Simulation summary

| formula | symmetry | case | theory | remark | result | measured |
|---|---|---|---|---|---|---|
| Rb10MnGa9O24H4 | P1, No. 1 | - | HSE06 | - | theoretical lowest direct bandgap 1.91 eV; theoretical band gap including spin-orbit coupling 1.90 eV | - |
| Nb5CrO6 | P4/mmm, No. 123 | - | PBEsol | - | net spin moment 0.00 Bohr magnetons per atom | - |
| CoGeS4 | P1 | - | r2SCAN+rVV10 | the magnetic order is undecided | net spin moment 0.07 Bohr magnetons per atom | - |
| BaTeO2(SO4) | P21 | - | r²SCAN | - | ρ 4.72 g/cc; energy relative to competing phases 37 meV/atom; cohesive energy 4.65 eV atom⁻¹ | - |
| MnP-type PtGe | - | - | PBEsol | - | ρ 13.75 g/cc; energy relative to competing phases -43 meV/atom; density of states at the Fermi level 0.25 per eV per atom | - |
| FeB-type TiSi | Pnma | - | PBEsol+DMFT at 600 K with a fixed double counting, paramagnetic | - | paramagnetic DMFT band gap 0.0 eV; m*/m_band (DMFT) 1.15; DMFT Sommerfeld coefficient per mole of formula units 1.4 mJ/(mol K²); instantaneous on-site magnetic moment m_inst (DMFT) 1.64 Bohr magnetons; long-lived local magnetic moment (DMFT) 0.06 Bohr magnetons | band gap 0 eV (metallic, no gap) |
| BiMg2Se3F | P4/mmm | - | r2SCAN+rVV10 | - | E_form -1.44 eV atom⁻¹ | - |
| Bi4Ga3AgMg | P-43m, No. 215 | start: HSE06 | G0W0 from HSE06 with spin-orbit coupling | - | G0W0 class margin 1.70 eV; E_inv (G0W0, negative for inverted bands) -1.70 eV; lasting inversion energy E_inv at the G_0W_0 level -1.70 eV | - |
| NaNi4O8 | C2/m | - | r²SCAN | - | cell volume per atom 9.5 Å3/atom | - |
| ScFr3F6 | Fm-3m, No. 225 | (111) surface | r²SCAN | may be polar | specific surface energy 0.52 J/m2 | - |
| YBC | Cmcm, No. 63 | - | r2SCAN+rVV10 | - | cell volume per atom 12.9 Å3/atom | - |
| Bi2Au3Cs3 | R-3m, No. 166 | temperature: 300, doping: 20 | r²SCAN | - | complexity factor (n-type, 10²⁰ carriers/cm³, 300 K) 1.4; best-to-worst-axis S²σ ratio at 300 K, at the electron concentration that maximises the best-axis S²σ 2.3; Fermi surface complexity factor at 300 K for a hole concentration of 10²⁰ cm⁻³ 4.7; p-type power factor anisotropy at 300 K (best-axis peak over worst-axis value at the same doping) 2.5 | - |
| CdMgSi | P21/m, No. 11 | - | r²SCAN | - | ρ 4.31 g/cc; energy relative to competing phases 66 meV/atom; cohesive energy 2.52 eV atom⁻¹; density of states at the Fermi level 0.14 per eV per atom | - |
| VDyO4 | P21/c, No. 14 | - | HSE06 | 4f levels left out | theoretical lowest direct bandgap 4.96 eV | VDyO4 (I41/amd): band gap 3.65 eV (powder, diffuse reflectance) |
| RbCsTe | P-62m, No. 189 | - | HSEsol | - | E_form -1.14 eV atom⁻¹ | - |
| TiPt3Rb2I6Cl6 | P-1, No. 2 | - | r²SCAN | - | cell volume per atom 33.0 Å3/atom | - |